lanthanum zirconium oxide pyrochlore, uniaxially strained by -0.8% along [001] by PET-OMAD-S (machine-learned potential) → E_strain 0.384 meV per atom, uniaxial stress (+ tensile, − compressive) -1.087 GPa
La2MoN2O2 (space group P-6m2, hexagonal) by DFT-PBEsol → volume 15 A^3/atom
Li2Te4Zn3 (space group P-43m, cubic), under biaxial strain of +1.6% in the (111) plane, other dimensions fixed by DFT-PBEsol → E_strain 3.427 meV per atom, ⟨σ∥⟩ (tension positive) 1.321 GPa
MgO2Zn (space group Pm, monoclinic) by DFT-PBEsol (remark: without LO-TO splitting) → highest Γ-point phonon frequency 595 1/cm
La2O7TaY (space group Cmmm, orthorhombic), P = 10 GPa by DFT-PBEsol → d_max from Y to its first coordination shell 2.496 Å, volume change -6.203 %
KLiTaNbS6 (space group R3) by DFT-PBEsol → orientationally averaged effective hole mass (harmonic average) 1.020 m₀
ilmenite-type NaNbO3 (space group R-3) by DFT-PBEsol → E_form -2.6 eV/atom [lab value: NaNbO3 (Pbcm): formation enthalpy -1315.9 kJ/mol (298 K)]
As2In6P3Sb (space group P31m, trigonal), under biaxial strain of -1% in the (0001) plane by PET-MAD-S 1.6 (machine-learned potential) → min. optical phonon freq. at Γ (imag. as negative) 48.53 1/cm
CIY, 2D form, uniaxial ε = +2.25% along the shortest lattice translation by DFT-PBEsol → cell length a 3.922 Å, cell length b 7.145 Å, mean nearest-neighbor separation 2.240 Å, vertical height h between the lowest and highest atoms 6.865 Å, distance from carbon to the closest atom in its first coordination shell 1.325 Å, d_max from C to its first coordination shell 1.325 Å
Ge3Sn (space group P-4m2, tetragonal), uniaxial [110] strain of +2%, laterally clamped by DFT (LDA) → calculated VBM–CBM gap 0.0 eV
fcc scandium(II) hydride by DFT-r2SCAN → density of states within about 0.2 eV of the Fermi energy 0.219 states/eV per atom, ⟨vF⟩ 6.051 10⁵ m/s
C2WZr (space group P-6m2, hexagonal), under biaxial strain of +2.4% in the (0001) plane by rev-vdW-DF2 → volume 12 A^3/atom
caesium chloride (space group Fm-3m, cubic), in the unit cell of RbCl by DFT-PBEsol (remark: without LO-TO splitting) → highest Γ-point phonon frequency 141 1/cm [lab value: CsCl (Pm-3m): highest zone-centre phonon 101 cm⁻¹ (film, far-infrared transmission)]
ZrSi2O6 (space group C222), -2% uniaxial strain along [010] by HSE06@PBE → calculated VBM–CBM gap 6.8 eV
Cr3FeSi4 (space group R3, rhombohedral), under biaxial strain of +3.6% in the (0001) plane by DFT-PBE → strain perpendicular to the (0001) plane -2.325 %
SiGe (space group Pmm2) by GW (G₀W₀@PBE) → calculated direct gap Eg,dir 1.101 eV
CaSrTi2O6 (space group Pmm2), -1% biaxial strain in the (001) plane by DFT-PBE → E_strain 1.334 meV per atom, ⟨σ∥⟩ (tension positive) -1.535 GPa
C7Ge (space group P-43m, cubic) by DFT-PBE → orientationally averaged effective hole mass (harmonic average) 0.348 m₀
potassium chloropalladite (space group P4/mmm, tetragonal) by DFT (LDA) → volume 26 A^3/atom [lab value: volume 28.77 Å³/atom (diffraction)]
H3LuO3 (space group P6_3, hexagonal) by DFT-PBE → volume 9 A^3/atom
BaBiFeO6Sr (space group F-43m, cubic), uniaxially strained by +1% along [110] by DFT-r2SCAN (remark: not the ground state) → magnetic moment per atom 0.3 μ_B/atom
C3NNb2Zr2 (space group R-3m, rhombohedral) by PET-MAD-S 1.6 (machine-learned potential) → min. optical phonon freq. at Γ (imag. as negative) 91.83 1/cm
Mg6SSe3Te2 (space group P3m1, trigonal) by DFT-r2SCAN → average electron effective mass 0.24 m₀
α-tin(II) oxide (space group P4/nmm, tetragonal) by rev-vdW-DF2 → min. optical phonon freq. at Γ (imag. as negative) 111.2 1/cm